orthorhombic Ag3Co (Imm2) by revTPSS -> net magnetization 0.48 Bohr magnetons per atom
hexagonal MgCd2S3 (P6_3mc), (10-10) in-plane biaxial strain of -1% by HSE06@PBE -> computed bandgap 2.57 eV
In2TeS (Fmmm), +3.6% shear strain between [100] and [010] by DFT-LDA -> elastic strain energy 0.663 meV/atom, shearing stress 0.237 GPa
cubic iridium triantimonide (IrSb3) (Im-3), under uniaxial strain of -1.6% in the [111] direction by PBE0@PBE (remark: doubtful: the smearing may have much effect on the result) -> computed minimum direct band gap 1.143 eV
Ba2Bi2O2Se3 (C2/m) by DFT (PBEsol) (remark: doubtful) -> direction-averaged hole mass m_h (harmonic mean) 0.561 m0
monoclinic Al2TaNbO8 (P2) by MACE-MPA-0 (machine-learned potential) -> mean atomic volume 10.4 Å³ per atom
orthorhombic MnFeNi2 (Imm2), (001) in-plane biaxial strain of +1% by DFT (PBEsol) -> a 3.521 Å, lattice constant b 3.522 Å, unit-cell edge length c 6.920 Å, D_calc 8.830 g/cm^3, mean distance to the closest neighbouring atom 2.449 Å, minimum first-shell distance around Mn 2.442 Å
Sr2HfGeO6 (Fm-3m), on the lattice of Sr2HfSnO6 by r2SCAN meta-GGA (remark: doubtful) -> direction-averaged hole mass m_h (harmonic mean) 1.245 m0
2H-cuprous aluminate (P6_3/mmc) by DFT (PBE) (remark: without LO-TO splitting) -> highest optical phonon frequency at Γ 813 cm⁻¹; vs experiment: CuAlO2 (delafossite, R-3m): highest zone-centre phonon = 767 cm⁻¹ (powder, Raman spectroscopy)
Ti3Nb2N5 (R-3m), -1.6% biaxial strain in the (10-10) plane by DFT (PBEsol) -> computed bandgap 0.00 eV
monoclinic Mo2ReS6 (Cm), -4.5% biaxial (001) strain at constant perpendicular cell length by PBE+D3(BJ) -> mean distance to the closest neighbouring atom 2.375 Å, minimum first-shell distance around Mo 2.378 Å, maximum first-shell Mo–neighbour separation r_max 2.387 Å
orthorhombic Sn2AsBr (Amm2) by rev-vdW-DF2 (remark: doubtful) -> DOS near E_F (about ±0.2 eV) 0.141 states/eV per atom
monoclinic Zr2HfGeO8 (Cm), keeping the Zr2TiGeO8 lattice by GLLB-SC -> CBM effective mass 0.95 m0
trigonal CsVMo2O8 (P-3m1) by DFT (PBEsol) -> mean atomic volume 18.4 Å³ per atom; vs experiment: volume = 18.45 Å³/atom (diffraction)
rhombohedral In2PSb (R3m) by DFT (PBEsol) -> mean atomic volume 29.9 Å³ per atom
α-germanium monotelluride (R3m), (11-20) in-plane biaxial strain of +1.6% by r2SCAN meta-GGA -> elastic strain energy 2.759 meV/atom, mean biaxial stress (tension positive) 1.052 GPa
WMoS2Se2, 2D form, both in-plane lattice constants changed by +0.75% by GFN1-xTB (tight binding) (remark: without LO-TO splitting) -> highest optical phonon frequency at Γ 394 cm⁻¹
tetragonal Ge5SiN8 (I-4) by DFT (PBE) (remark: doubtful: it includes the strain energy of another functional's geometry) -> E_f -0.15 eV atom⁻¹
orthorhombic In2SiO5 (Pnma) by DFT (PBE) -> mean atomic volume 13.8 Å³ per atom
alpha-LiH2N, P = 6 GPa by DFT (PBEsol) -> volume change -14.03 %
orthorhombic titanium orthosilicate (TiSiO4) (Cmmm), (001) in-plane biaxial strain of -1% by DFT (PBE) -> maximum first-shell Ti–neighbour separation r_max 1.994 Å, lattice strain perpendicular to the (001) planes 0.596 %
trigonal LaLuAl2O6 (P-3m1), P = 9 GPa by r2SCAN meta-GGA -> volume change -4.612 %
cubic caesium cadmium chloride, (001) in-plane biaxial strain of +3% by PET-OMAD-S+D3(BJ) (machine-learned potential) -> elastic strain energy 11.29 meV/atom, mean biaxial stress (tension positive) 2.030 GPa
tetragonal Ba2HfSnSe6 (P4/mmm), P = 2.5 GPa by DFT (PBEsol) -> mean atomic volume 27.4 Å³ per atom